{"compound": "double perovskite Ba₂CoWO₆", "method": "HSE06+D3", "computed E_gap [eV]": 3.3, "measured": "optical gap 2.32 eV (powder, surface photovoltage at room temperature)"}
{"compound": "α′-NaV₂O₅", "method": "PBE0", "computed E_gap [eV]": 2.3, "measured": "optical gap 0.9 eV (single crystal, 300 K, ellipsometry)"}
{"compound": "Y₂Mo₄O₁₅", "space_group": "P2₁/c", "system": "with r2SCAN cell and atomic positions", "method": "G0W0 from HSE06", "computed E_gap [eV]": 6.1, "measured": "band gap 3.5 eV (monoclinic, powder, UV-vis diffuse reflectance)"}
{"compound": "lithium tungsten oxide-I", "method": "PBEsol", "computed E_gap [eV]": 5.2, "measured": "optical gap 4.1 eV (direct-transition Tauc fit, Kubelka-Munk Tauc plot)"}
{"compound": "tiemannite (mercuric selenide)", "system": "based on the r²SCAN-rVV10 crystal structure", "method": "HISS", "computed E_gap [eV]": 0.1, "measured": "band gap 0.0 eV (zero-gap material)"}
{"compound": "alpha-K₂Hg₃Sn₂S₈", "method": "SCAN", "computed E_gap [eV]": 1.7, "measured": "band gap 2.39 eV (α, orthorhombic)"}
{"compound": "KAg₁₁V₄O₁₆", "space_group": "Pbca", "system": "with r2SCAN cell and atomic positions", "method": "r2SCAN with spin-orbit coupling", "computed E_gap [eV]": 1.2}
{"compound": "wolframite InTaO4", "space_group": "P2/c", "method": "RPBE", "computed E_gap [eV]": 3.5}